DFT results

| Crystal | Space group | Functional | Volume [Å³ per atom] | lab value |
|---|---|---|---|---|
| CsCl-type MgRh | Pm-3m | GGA-PBEsol | 14.6 | volume = 14.88 Å³/atom (diffraction) |
| RbN<sub>2</sub> | I4/mmm | PBE+D3 | 23.0 | - |